Simulation summary

At the DFT-PBEsol level, SrAl4 [I4/mmm] shows a bulk modulus B0 of 58 GPa. According to DFT-r2SCAN, BaLa2YRu [P4/mmm] has an electronic DOS in a window of about ±0.2 eV centered on the Fermi energy of 0.963 states/eV per atom, a directionally averaged bare plasma frequency of 2.777 eV, a Drude ħω_p (ab-plane component) of 2.792 eV, an ωp ∥ c of 2.748 eV, a ρ0λ averaged over transport directions of 22.80 10⁻¹⁶ Ω m² and a basal-plane ρλ of 23.22 10⁻¹⁶ Ω m². According to DFT-PBEsol, Al3As2Sb [Pmn2_1] has a ΔEf of -0.3 eV per atom. At the MACE-MPA-0 (machine-learned potential) level, CaIrGe2 [R-3m] shows a bulk modulus B0 of 72 GPa. According to PBEsol+DMFT, NbSn3S7Se [P3m1] has a maximum dynamically screened moment of a d shell in the paramagnetic state of 0.285 μ_B, a largest instantaneous d-electron local moment of 1.696 μ_B and a mass enhancement factor of 1.209. According to DFT-HSE06, NiPd2Zn [Fm-3m] (on the lattice of NiAu2Zn) has an electronic DOS in a window of about ±0.2 eV centered on the Fermi energy of 0.621 states/eV per atom, a degree of spin polarisation around EF of -79.72 % and a highest spin moment of any atom of 1.139 μ_B. According to DFT-PBEsol, HgZn3SeTe3 [R3m] (at 2 GPa) (remark: without LO-TO splitting) has a highest optical phonon frequency at Γ of 226 1/cm. According to HISS, Si3C [P3m1] (at 15 GPa) has an electronic DOS in a window of about ±0.2 eV centered on the Fermi energy of 0.214 states/eV per atom and an average Fermi velocity of 7.124 10⁵ m/s. According to GFN1-xTB (tight binding), Ga3AlP3As [Amm2] has a volume of 22 Å³ per atom. According to DFT-r2SCAN, NiPdAg2O4 [P2/m] (+2% biaxial strain in the (001) plane, other dimensions held) has an average nearest-neighbour interatomic distance of 2.002 Å, a shortest center-to-vertex distance in the Ag coordination polyhedron of 2.137 Å and a maximum first-shell bond length around silver of 2.173 Å. According to MACE-MPA-0 (machine-learned potential), Cu3Pt [Pmm2] has a ΔEf of -0.1 eV per atom. In the lab, Cu3Pt (Pm-3m) shows a formation enthalpy of -43.2 kJ/mol. At the PET-OMAD-S (machine-learned potential) level, Ba2InO3F [P4/nmm] (+1% biaxial strain in the (001) plane) shows a volume of 17 Å³ per atom. According to DFT (LDA), TaRu3Al2 [Cmmm] (remark: doubtful: it includes the strain energy of another functional's geometry) has a ΔEf of -0.7 eV per atom. At the DFT-HSE06 level, CoNi3Pd2 [P2/m] shows a total magnetic moment per atom of 1.0 Bohr magnetons per atom. At the HISS level, TiCoPtAl [F222] shows a volume of 13 Å³ per atom. According to SevenNet-l3i5 (machine-learned potential), InAl4Sb4P [Cm] has a ΔEf of -0.2 eV per atom. According to PET-OMat-S (machine-learned potential), KAlSbH [R3m] (+1% biaxial strain in the (0001) plane) has a volume of 27 Å³ per atom. At the MS0 level, Al3BN4 [P-43m] (+0.5% biaxial strain in the (110) plane) shows a volume of 9 Å³ per atom. At the DFT-HSE06 level, Ni2CuAl3 [P-3m1] shows an electronic DOS in a window of about ±0.2 eV centered on the Fermi energy of 0.193 states/eV per atom, a G_VRH of 78.49 GPa, a VRH-averaged elastic modulus E of 201.5 GPa, an elastic stiffness constant C11 of 287.7 GPa, an elastic stiffness constant C12 of 100.1 GPa and an elastic stiffness constant C13 of 77.27 GPa. According to DFT-PBEsol, CuPSe [Pmn2_1] has a lowest Γ-point phonon frequency excluding acoustic modes (imaginary reported as negative) of 83.50 1/cm. At the DFT-HSE06 level, Y3As2Bi [P-3m1] shows an electronic DOS in a window of about ±0.2 eV centered on the Fermi energy of 0.137 states/eV per atom. At the DFT-PBEsol level, PbBi2ZrO6 [R3] shows a bulk modulus B0 of 82 GPa. At the EAM (force field) level, ZrAuCu4 [F-43m] (+1.6% biaxial strain in the (111) plane) (remark: without LO-TO splitting) shows a highest optical phonon frequency at Γ of 350 1/cm. According to AM05, Ge5Sb3 [Pm-3m] has a bulk modulus B0 of 71 GPa. At the DFT-r2SCAN level, SrPbSeO6 [P312] (on the lattice of SrPbTeO6) shows an εs of 14. According to SevenNet-0 (machine-learned potential), ZrTi2B2 [I4/mmm] (remark: without LO-TO splitting) has a highest optical phonon frequency at Γ of 902 1/cm. At the mBJ level, barium aluminum tantalate (Ba2AlTaO6) [Pmmm] (on the lattice of Pb2AlTaO6) shows a calculated energy band gap of 2.0 eV. At the PET-MAD-S 1.6 (machine-learned potential) level, Zr2VN [Immm] shows a bulk modulus B0 of 128 GPa. According to DFT (LDA), In4P3Sb [R3m] (remark: without LO-TO splitting) has a highest optical phonon frequency at Γ of 324 1/cm. According to DFT-r2SCAN, Hf2CSn MAX phase [P63/mmc] (+6.75% shear strain between [1-100] and [0001]) (remark: without LO-TO splitting) has a highest optical phonon frequency at Γ of 607 1/cm. According to DFT-r2SCAN, WIrCu [P4/nmm] (on the lattice of RuIrCu) has an ab-plane electron-phonon resistivity at 300 K of 9.950 μΩ·cm, a phonon-limited resistivity along the c axis at 300 K of 24.84 μΩ·cm, an electron-phonon coupling strength λ of 0.395 and an electron mean free path λ (300 K) of 6.512 nm. At the N12-SX level, SrGa4O7 [C2/c] shows a calculated min. direct gap of 4.611 eV.